## calcite-type AlBO₃
DFT (r2SCAN) results
average volume per atom: 7.9 Å³/atom
experiment: volume = 7.91 Å³/atom (diffraction)

## SrCaTiO₄ [Pbcm]
hybrid DFT (HSE06) results
computed energy gap: 3.65 eV